Calculated properties

WC gives Ti4MoN5 [R-3m, No. 166] (remark: doubtful: it includes the strain energy of another functional's geometry) an energy of formation of -1.6 eV/atom.

PW91 predicts that VNiGe2Si2 [F222, No. 22] has a density of states within about 0.2 eV of the Fermi level of 0.810 states/eV per atom.

PET-OMat-S (machine-learned potential) gives SnSi4Ge5 [Cm, No. 8] (-1.5% axial strain in the [010] direction) a volume of 23 Å³/atom.

DFT-PBE predicts that Cr2WTa3C6 [P3] has a density of 11.26 g/cm³, a mean distance to the nearest neighbour of 2.038 Å, a lattice constant a of 5.179 Å, a lattice constant c of 5.729 Å and a mean distance from the W site to its 6 nearest neighbours of 2.138 Å.

DFT-PBEsol gives RbCuAlN2 [P-4m2] (+1.5% biaxial strain in the (001) plane) a density of states within about 0.2 eV of the Fermi level of 0.605 states/eV per atom, an energy relative to the unstrained cell of 2.840 meV/atom and a mean in-plane stress, positive in tension of 1.151 GPa.

DFT-r2SCAN predicts that SnSiO4 [P21/c] (+2.4% biaxial strain in the (001) plane, other dimensions held) has a mean distance to the nearest neighbour of 1.833 Å, a shortest distance from O to its first shell of neighbours of 1.764 Å and a longest distance from O to its first shell of neighbours of 2.107 Å.

HSE06@PBE gives Mg3Zn5O8 [Pm] (+1% uniaxial strain along [001]) a computed smallest direct gap of 3.381 eV.

PBE+U gives BaInCrF7 [C2/c, No. 15] a lattice constant a of 9.840 Å, a lattice constant b of 9.889 Å, a lattice constant c of 7.891 Å and a β of the conventional cell of 126.0 °.

PET-OMat-S (machine-learned potential) predicts that Na5LiSe6 [Amm2, No. 38] (remark: doubtful; without LO-TO splitting) has a top optical phonon of 226 cm-1.

PET-OMat-S (machine-learned potential) predicts that BaSe [P6_3/mmc, No. 194] (at 0.5 GPa, starting from the wurtzite structure) has a shear modulus (Hill average) of 7.27 GPa, a Young's modulus (Hill average) of 20.12 GPa and an enthalpy relative to the rocksalt structure of 135.9 meV/atom.

DFT-r2SCAN predicts that AuZn3 [Pm-3m, No. 221] has a density of states within about 0.2 eV of the Fermi level of 0.232 states/eV per atom and a mean Fermi velocity of 13.99 10⁵ m/s.

DFT-r2SCAN predicts that Co [Fd-3m, No. 227] has a density of states within about 0.2 eV of the Fermi level of 0.797 states/eV per atom, a spin polarisation near the Fermi level of -70.71 % and a largest spin moment on one atom of 1.959 μB. In the lab, Co (phase not stated) shows an ordered moment of 1.71 μB (for Co, net of 3d and 4s parts, neutron diffraction).

DFT-PBEsol gives 4H-GeC a computed band gap of 2.1 eV.

DFT-PBE gives Ba2BiVO6 [Pm, No. 6] (remark: doubtful: it includes the strain energy of another functional's geometry) an energy of formation of -2.1 eV/atom.

LAK gives TiPdZn2 [Fm-3m, No. 225] a density of states within about 0.2 eV of the Fermi level of 0.460 states/eV per atom and a mean Fermi velocity of 3.223 10⁵ m/s.

DFT-PBE predicts that In5As3Sb2 [Imm2, No. 44] has a density of 5.368 g/cm³, a mean distance to the nearest neighbour of 2.714 Å, a lattice constant a of 4.508 Å, a lattice constant b of 22.55 Å, a lattice constant c of 6.345 Å and a mean distance from the In site to its 4 nearest neighbours of 2.759 Å.

RPBE gives a sheet of ReTe2 a work function of 3.8 eV.

DFT-PBE gives RbLaIrO4 [I4mm] (+2% biaxial strain in the (100) plane) a lattice constant c of 13.08 Å, a density of 7.723 g/cm³, a mean distance to the nearest neighbour of 2.166 Å, a shortest distance from Rb to its first shell of neighbours of 2.642 Å, a longest distance from Rb to its first shell of neighbours of 2.955 Å and a strain normal to the (100) plane of -2.339 %.

DFT (LDA) gives Sn2GeSi [Pmm2] (+0.5% biaxial strain in the (001) plane) a volume of 27 Å³/atom.

DFT-PBEsol gives Si2GeO6 [C222, No. 21] a volume of 15 Å³/atom.

DFT-PBE predicts that Ir5Rh5Ni2B3 [Pmma, No. 51] has a net moment of 0.0 μB/atom.

DFT-r2SCAN gives Ca3ZnO4 [R-3m, No. 166] a hole mass (harmonic mean over directions) of 0.960 m_e and an energy relative to the Imm2 structure of -95.30 meV/atom.

DFT-PBEsol gives HfSnO4 [R-3m, No. 166] (at 5 gigapascals) a change in volume of -2.008 %.

MACE-MPA-0 (machine-learned potential) predicts that Ge2SnSiO8 [P1, No. 1] ((001) biaxial strain, ε = -1.5%) has a volume of 18 Å³/atom.

DFT (LDA) gives Ge3Si5 [Cm, No. 8] a computed smallest direct gap of 0.362 eV.

DFT-PBEsol gives IrRuGeSi [Pmn2_1, No. 31] a volume of 14 Å³/atom.

PBEsol0 predicts that Na4H3F [P4/mmm, No. 123] (+2.25% [110]/[001] shear strain) has a computed smallest direct gap of 6.532 eV.

DFT-PBE gives Hg2MoO4 [I4/mmm] (remark: doubtful) a lattice constant c of 14.86 Å.

DFT-PBEsol predicts that Eu2GaAl3 [R-3m, No. 166] ((0001) biaxial strain, ε = -2.25%) has a largest spin moment on one atom of 6.521 μB, an energy relative to the unstrained cell of 10.04 meV/atom and a mean in-plane stress, positive in tension of -3.489 GPa.

DFT-r2SCAN gives CuPt-ordered Ga2PAs a computed band gap of 1.4 eV. Measurements on GaP0.5As0.5 (alloy, F-43m) find a band gap of 2.05 eV.

MACE-MPA-0 (machine-learned potential) predicts that rock-salt InN [Fm-3m] (-2.25% biaxial strain in the (001) plane) has a lowest optical phonon at the zone centre (negative if imaginary) of 67.00 cm⁻¹.

DFT-r2SCAN predicts that 2H-GaP has a volume of 20 Å³/atom. As measured, GaP (F-43m) has a volume of 20.24 Å³/atom (diffraction).